Computed values

a (001)-oriented ordered Hf$_{0.5}$Ti$_{0.5}$N surface in No. 141 (4.4 Å thin film) was studied in DFT-PBEsol, where its DOS within ~0.2 eV of E$_F$ equals 0.525 states/eV per atom.

Within vdW-DF3-opt1, a (010)-oriented ZnAl$_3$ surface in No. 12 (4.2 Å thin film) is found to have a work function φ of 4.45 eV.

Within DFT-HSE06, a substitutional platinum impurity at the tellurium site (4-fold site) in Ga$_2$Te$_5$ in No. 87 (substitution level 1/20) is found to have a calculated widest gap in the density of states around E$_F$ of 1.699 eV and a calculated energy separation between the highest filled and lowest empty states of 1.699 eV. Experiment gives Ga2Te5 (I4/m) a smallest direct gap of 1.36 eV (film, optical absorption corrected for scattering).

Within TPSS, Sc$_2$CSe in No. 160 is found to have a calculated electronic band gap of 0.79 eV.